Computed values

When AgAlS2 [P3m1] (+3% shear strain between [1-100] and [0001]) is calculated with DD-RSH-CAM, the calculated band-gap energy is 2.98 eV. In experiments on unstrained AgAlS2 (I-42d), the band gap is 3.13 eV (single crystal, room-temperature gap).

We ran r2SCAN on Y2CsBr7 [Cmmm] (remark: doubtful) and found that its reciprocal of the direction-averaged inverse hole effective mass is 0.945 mₑ.